DFT results

tetragonal ZrO2, +1.2% isotropic strain within the (001) plane by GGA-PBEsol => volume 11.3 Å³/atom; vs experiment: unstrained ZrO2 (P42/nmc): volume = 11.16 Å³/atom (diffraction)
Ge4C (I-4m2) by GGA-PBEsol => lowest optical phonon at the zone centre (negative if imaginary) 50.76 cm⁻¹
hexagonal NbC (P6_3/mmc), external pressure of 10 GPa by PET-OMat-S (machine-learned potential) => volume 12.9 Å³/atom; vs experiment: NbC (Fm-3m) at ambient pressure: volume = 11.16 Å³/atom (diffraction)
rhombohedral MgZnGe2O6 (R3) by optB88-vdW+U => mean electron mass 0.29 m_e